Calculated properties

- TaWMo2Si8 (space group Pmmm): revTPSS density of states within about 0.4 eV of the Fermi energy 0.214 states/eV per atom
- ordered In0.5Al0.5N (space group I-42d), (110)-oriented surface, 5.0 Å film: GGA-PBEsol (remark: doubtful: it includes the strain energy of another functional's geometry) γ_surf 1.94 J m-2
- Bi2O2Se (space group I4/mmm), neutral Se vacancy, 25-atom cell, from the pure elements: SevenNet-0 (machine-learned potential) defect formation enthalpy ΔHf 1.58 eV
- In2GaSb3 (space group P3m1), neutral In-on-Ga antisite, 24-atom cell, from the pure elements: GGA-PBEsol defect formation enthalpy ΔHf -0.01 eV
- HfTiCN (space group R3m), neutral hafnium-site vacancy, 64-atom cell, from the pure elements: r2SCAN meta-GGA (remark: doubtful) defect formation enthalpy ΔHf 5.05 eV
- Sc3Y2N5 (space group Immm), (010)-oriented surface, 4.7 Å film: GGA-PBEsol electron affinity (EA) 2.69 eV
- Li2CaGeO4 (space group I-42m): GGA-PBEsol unit-cell edge length a 5.126 angstrom, unit-cell edge length c 6.562 angstrom, mass per unit volume 3.671 g cm⁻³, nearest-neighbor distance averaged over all atoms 1.892 angstrom, minimum interatomic distance 1.772 angstrom [expt.: a = 5.141, c = 6.595 Å]
- SnSi3 (space group P3m1): GGA-PBE volume per atom 24.0 Å³/atom
- K4Br3Cl (space group Pm-3m), Se substituting for Br, 1 in 12: GGA-PBE M_tot per cell 1 Bohr magnetons, maximum site-projected spin moment 0.349 Bohr magnetons
- HfSiO4 (space group Fmmm): TPSS conduction-band effective mass 0.79 m_e
- ZrSiTe (space group P4/nmm), (100) surface, 5.5 Å film: GGA-PBEsol nearest-neighbor distance averaged over all atoms 2.727 angstrom, height difference between the highest and lowest nuclei in the film 4.152 angstrom, minimum interatomic distance 2.463 angstrom
- WTe2, antimony at the tellurium position in a sheet, under +1% of biaxial strain in its plane, 12.5% Sb: r2SCAN meta-GGA (remark: doubtful) work function Φ 4.79 eV
- 1T-SnSe2, isolated sheet, 4 layers: r2SCAN meta-GGA computed E_gap 0.85 eV [expt.: bulk SnSe2 (1T layered hexagonal (trigonal), P-3m1): band gap 1.0 eV (optical absorption)]
- BNbO4 (space group I41/amd), (110)-oriented surface, 8.7 Å film: DFT-LDA nearest-neighbor distance averaged over all atoms 1.555 angstrom, height difference between the highest and lowest nuclei in the film 8.291 angstrom, minimum interatomic distance 1.445 angstrom
- Cr5W2 (space group C2/m), (110)-oriented surface, 12.0 Å film: r2SCAN meta-GGA (remark: doubtful) γ_surf 3.68 J m-2
- Mo3WSeSTe6 (space group Pm): rev-vdW-DF2 average distance from Se to its 3 nearest neighbors 2.551 angstrom, average distance from S to its 3 nearest neighbors 2.433 angstrom
- Cu2BiSbS4 (space group Pmn21), Mg substituting for Sb, 1 in 4: GGA-PBE computed largest energy gap near the Fermi level 0.531 eV, computed energy gap between occupied and unoccupied states 0.000 eV
- Sb2Te3, isolated sheet, under -0.5% of biaxial strain in its plane: GGA-PBE computed largest energy gap near the Fermi level 0.762 eV, computed energy gap between occupied and unoccupied states 0.762 eV
- Al2Ga2InN5 (space group Cm), neutral antisite indium on the aluminum sublattice (site 2 of 2), 30-atom cell: r2SCAN meta-GGA average outward movement of the atoms coordinating the defect site 0.202 angstrom, greatest distance moved by any host atom 0.204 angstrom
- AlIn2NP2 (space group P3m1): MACE-MPA-0 (machine-learned potential) wavenumber of the lowest-lying optical phonon at the Brillouin zone centre (negative if imaginary) 58.05 cm-1
- NbGeCSi (space group P3m1), (11-20)-oriented surface, 5.5 Å film: GGA-PBE computed E_gap 0.00 eV
- face-centered cubic Pd: GGA-PBEsol volume per atom 14.5 Å³/atom [expt.: volume 14.71 Å³/atom (diffraction)]
- chalcopyrite InCuTe2: PET-OMat-S (machine-learned potential) volume per atom 31.2 Å³/atom [expt.: volume 29.33 Å³/atom (diffraction)]
- rutile HfO2, (001)-oriented surface, 6.4 Å film: GGA-PBEsol VBM depth below vacuum 6.49 eV